{"compound": "Bi3Sb5", "space_group": "R3m", "method": "DFT (LDA)", "shear modulus (Hill average) [GPa]": 23.42, "Young's modulus (Hill average) [GPa]": 60.08, "elastic constant C11 [GPa]": 95.80, "elastic constant C12 [GPa]": 30.37, "elastic constant C13 [GPa]": 31.07, "elastic constant C33 [GPa]": 53.62}
{"compound": "ordered Sn0.5Si0.5O2", "space_group": "P-3m1", "method": "DFT-PBE", "volume [Å³/atom]": 22.4}
{"compound": "TaVN2", "space_group": "P-6m2", "system": "+2% biaxial strain in the (0001) plane, other dimensions held", "method": "DFT (r2SCAN)", "lowest optical phonon at the zone centre (negative if imaginary) [cm⁻¹]": 208.9}
{"compound": "silver", "expt.": "volume = 17.06 Å³/atom (diffraction)", "method": "DFT (r2SCAN)", "volume [Å³/atom]": 17.4}
{"compound": "ordered ZnSe0.5Te0.5", "space_group": "P3m1", "system": "under +4.5% shear between [1-100] and [0001]", "method": "Stillinger-Weber (force field)", "remark": "without LO-TO splitting", "top optical phonon [cm-1]": 315}
{"compound": "cubic vanadium carbide", "system": "+1.6% isotropic strain within the (001) plane", "method": "DFT-PBEsol", "remark": "without LO-TO splitting", "top optical phonon [cm-1]": 586}
{"compound": "BiLaO6Sc2", "space_group": "R32", "system": "fixed LaBiAl2O6 cell", "method": "PBEsol+U", "calculated band gap [eV]": 2.14}
{"compound": "TlGaSeTe", "space_group": "P-6m2", "method": "DFT (LDA)", "volume [Å³/atom]": 29.3}
{"compound": "BiGeInSe4", "space_group": "I-4m2", "method": "LAK", "remark": "doubtful: it includes the strain energy of another functional's geometry", "energy of formation [eV/atom]": -0.19}
{"compound": "O6Pb2SnTi", "space_group": "Imm2", "method": "PBEsol+U", "remark": "doubtful", "mean electron mass [m_e]": 0.42}
{"compound": "Co2PdSi6", "space_group": "Immm", "method": "DFT (r2SCAN)", "remark": "doubtful: it includes the strain energy of another functional's geometry", "energy of formation [eV/atom]": -0.34}
{"compound": "spinel nickel indium sulfide", "method": "PET-OMat-S (machine-learned potential)", "volume [Å³/atom]": 20.9}
{"compound": "zinc oxide", "system": "under uniaxial strain of -1.5% in the [11-20] direction", "expt.": "unstrained ZnO (wurtzite, P63mc): band gap = 3.4 eV (300 K)", "method": "LDA (VWN)", "calculated smallest direct gap [eV]": 0.724}
{"compound": "BiCd3O8", "space_group": "R-3m", "method": "MACE-MPA-0 (machine-learned potential)", "remark": "without LO-TO splitting", "top optical phonon [cm-1]": 484}
{"compound": "CaZn2Sb2", "space_group": "P-3m1", "expt.": "a = 4.441, c = 7.464 Å (diffraction)", "method": "DFT (LDA)", "lattice constant a [Å]": 4.369, "lattice constant c [Å]": 7.243, "density [g/cm³]": 5.746, "mean distance to the nearest neighbour [Å]": 2.744, "shortest distance from Zn to its first shell of neighbours [Å]": 2.647, "longest distance from Zn to its first shell of neighbours [Å]": 2.736}
{"compound": "ordered YBiSe1.5Te1.5", "space_group": "Cm", "system": "-4.5% isotropic strain within the (100) plane", "method": "PBE0@PBE", "calculated band gap [eV]": 2.00}